First-principles data

Within DFT (r2SCAN), Pb2TeO5 in C2/c is found to have a volume per atom of 14.8 Å^3/atom. Measurements on it find a volume of 14.66 Å³/atom (diffraction). As2Cu3KLi2 in R-3m was studied in r2SCAN shifted to the HSE06 gap, where its calculated energy difference ΔE (absorption onset minus band gap) equals 0.07 eV, its photon energy at which the direct absorption coefficient reaches 10 μm⁻¹ equals 1.69 eV, its direct absorption coefficient at 589 nm equals 70 per μm and its ideal solar cell efficiency for a 0.5 μm thick absorber with direct absorption only equals 25.4 %. CuGa2SSe3 in P1 was studied in DFT (r2SCAN), where its calculated band gap equals 0.00 eV. Within r2SCAN+U, O4SnV in Cmmm is found to have a m(V) of 0.83 Bohr magnetons. Within DFT (r2SCAN), ScZn3 in Cmcm is found to have a spectral extent of optical hyperbolicity of 0.00 eV and a mean ε2 over 800–2500 nm (interband only, no Drude term) of 36. Within r2SCAN with spin–orbit coupling, AsCs2NaO4 in P21/m is found to have a r2SCAN band gap with spin-orbit coupling of 4.61 eV. Within DFT (r2SCAN), Mo2Si6Ti in C222 is found to have a calculated band gap of 0.00 eV. As2CuMg in Fmmm was studied in DFT (r2SCAN), where its imaginary part of the interband dielectric function at 3 eV equals 11 and its imaginary part of the interband dielectric function at 5 eV equals 9.6. AlGaPt2Zn4 in P-6m2 was studied in DFT (r2SCAN), where its N_5d(EF) of Pt in states/(eV·Pt atom) equals 0.11, its N_3d(EF) of Zn in states/(eV·Zn atom) equals 0.007, its N_4s(EF) of Ga in states/(eV·Ga atom) equals 0.051, its N_4p(EF) of Ga in states/(eV·Ga atom) equals 0.39 and its N_3p(EF) of Al in states/(eV·Al atom) equals 0.39. Within DFT (r2SCAN), CuIrNiSn in F-43m is found to have a real permittivity ε′ at 633 nm of -1.7 and an imaginary relative permittivity (2nk) at 633 nm of 12. Within r2SCAN+rVV10 shifted to the HSE06 gap, Cl3FrTl2 in I4/mmm is found to have a photon energy at which the direct absorption coefficient reaches 1 μm⁻¹ of 4.00 eV, a calculated energy difference ΔE (absorption onset minus band gap) of 0.02 eV, a photon energy at which the direct absorption coefficient reaches 10 μm⁻¹ of 4.52 eV, a direct absorption coefficient at 589 nm of 0.00 per μm and an ideal solar cell efficiency for a 0.5 μm thick absorber with direct absorption only of 0.0 %. Within DFT (r2SCAN), Cu10La12O31 in C2 is found to have a calculated band gap of 0.00 eV. Within r2SCAN+rVV10, C32H32N6O2 in P-1 is found to have a N 2p PDOS per atom integrated over occupied states of 3.5 and a N 2p-band center vs. VBM (occupied states) of -4.50 eV. Within DFT (r2SCAN), PrTiGe in P4/nmm is found to have a worst-axis resistivity scaling figure of merit ρ0 × λ of 47.2 ×10⁻¹⁶ Ω m². Within DFT (r2SCAN), Mg5Zr in P-1 is found to have a reflectance (λ = 450 nm) of 66 %, a reflectance (λ = 550 nm) of 63 %, a reflectance (λ = 633 nm) of 64 % and a reflectance (λ = 650 nm) of 64 %. Be2Cs2MgS4 in C2/m was studied in DFT (r2SCAN), where its shortest Be–S bond length equals 2.07 Å, its shortest Mg–S bond length equals 2.57 Å and its shortest Cs–S bond length equals 3.44 Å.